First-principles data

[MS2] tetragonal BiOI [P4/nmm]: lattice parameter a = 3.989 angstrom, c-axis length = 9.654 angstrom; vs experiment: a = 3.994, c = 9.149 Å (PbFCl type, 298 K)
[PBE0] BaEr2CuO5 [Pnma]: optical dielectric constant = 4.16
[GGA-PBE] corundum-type titanium(III) oxide: atomic volume = 10.5 Å3/atom; vs experiment: volume 10.53 Å³/atom (diffraction)
[revPBE+D3] BaAg2SnS4 [I222]: atomic volume = 24.1 Å3/atom; vs experiment: volume 24.78 Å³/atom (diffraction)